First-principles data

| crystal | symmetry | case | method | remark | result | experiment |
|---|---|---|---|---|---|---|
| Al8Ge | I4/mmm | - | HSE | doubtful | density of states within about 0.4 eV of the Fermi level 0.332 states/eV per atom | - |
| TaCo4Ga3 | I4/mmm | (100) surface, 8.2 Å film | r²SCAN | - | mean distance to the nearest neighbour 2.468 Å; distance between the film's outermost nuclei 6.436 Å; shortest distance between two atoms 2.411 Å | - |
| niobium tungsten cobalt germanide (NbW3Co4Ge4) | Pm | - | r²SCAN | - | mean distance from Co to its 4 nearest neighbours 2.322 Å | - |
| BaSe2O5 | C2/c | 2D sheet, 1 layer | LDA | - | ionization potential 6.57 eV | - |
| intermetallic SrMg3La2 | P4/mmm | - | MACE-MPA-0 (machine-learned potential) | - | volume 32.7 Å³ per atom | - |
| intermetallic Ti3Al | P6_3/mmc | Sb substituting for Ti, 1 in 18 | r²SCAN | - | lattice constant a 5.801 Å; lattice constant c 4.641 Å; mean distance from the doped site to its 12 nearest neighbours 2.913 Å; change in volume per atom 1.088 % | - |
| M-YTaO4 | - | Cu substituting for Ta, 12.5% Cu | r²SCAN | doubtful: the cell's symmetry or starting geometry may have kept it from a lower structure | mean distance from the doped site to its 4 nearest neighbours 1.897 Å | - |
| rubidium silver niobium sulfide (Rb2AgNbS4) | - | thin (010)-oriented layer, about 14 Å thick, with Te for the outermost S | HSE | - | computed smallest direct gap 2.004 eV | - |
| intermetallic ZrIrCo4 | F-43m | - | r²SCAN | - | density of states within about 0.4 eV of the Fermi level 1.003 states/eV per atom; spin polarisation near the Fermi level -56.28 %; largest spin moment on one atom 1.777 μB | - |
| Y5Sc3C2N2S4 | Cm | - | LDA | - | density of states within about 0.4 eV of the Fermi level 0.248 states/eV per atom | - |
| Pb3SSeTe(100) surface | C2/m | 19.5 Å film | GGA-PBEsol | - | ionization potential 4.43 eV | - |
| Y4N3 | I4/mmm | (100) surface, 7.3 Å film | r²SCAN | - | density of states within about 0.2 eV of the Fermi level 0.429 states/eV per atom | - |
| intermetallic Mg5Rh6Sn(010) surface | Cmmm | 13.1 Å film | HSE | - | computed band gap 0.00 eV | - |
| Co3Si | Pm-3m | - | MACE-MPA-0 (machine-learned potential) | - | formation energy -0.26 eV per atom | - |
| CdZn2STeSe | I2_12_12_1 | - | r2SCAN+SOC | doubtful: it includes the strain energy of another functional's geometry | energy of mixing from CdZn2STe2 and CdZn2SSe2 in the C222 structure 11.02 meV/atom | - |
| K3Na3Bi2 | P3m1 | Rb substituting for K (next to 4 Bi, 1 K and 6 Na), 1 in 12 | revPBE0+SOC | doubtful: the k-mesh, or the interpolation on it, may be too coarse | computed widest gap near the Fermi level 0.323 eV; computed gap between filled and empty levels 0.323 eV | - |
| V3W | Fm-3m | - | LDA | - | density of states within about 0.4 eV of the Fermi level 1.364 states/eV per atom | - |
| GeSb2Te4 | R3m | - | HSE | - | computed widest gap near the Fermi level 0.419 eV; computed gap between filled and empty levels 0.419 eV | - |
| bismuth indium selenide (BiInSe3) | Pnma | (010)-oriented surface, 8.2 Å film | HSE | - | computed smallest direct gap 2.248 eV | - |
| magnesium scandium boride (MgSc2B6) | P6/mmm | (10-10)-oriented surface, 9.3 Å film | HSEsol | - | density of states within about 0.2 eV of the Fermi level 0.189 states/eV per atom | - |
| MnC2O6 | R-3 | - | r2SCAN+rVV10 | - | volume 9.9 Å³ per atom | MnC2O6 (C2/c): volume = 14.68 Å³/atom (diffraction) |
| intermetallic VRh3(0001) surface | P6_3/mmc | 10.7 Å film | r2SCAN+rVV10 | - | density of states within about 0.2 eV of the Fermi level 1.071 states/eV per atom | - |
| TiSi2-type RuAl2(001) surface | - | 11.0 Å film | TASK | - | work function 4.15 eV | - |
| L12 Fe3Pt | Pm-3m | Mg substituting for Pt, 1 in 8 | PBEsol+DMFT | - | largest lasting moment of a d shell in the paramagnet 2.270 μB; largest instantaneous moment of a d shell 2.625 μB | - |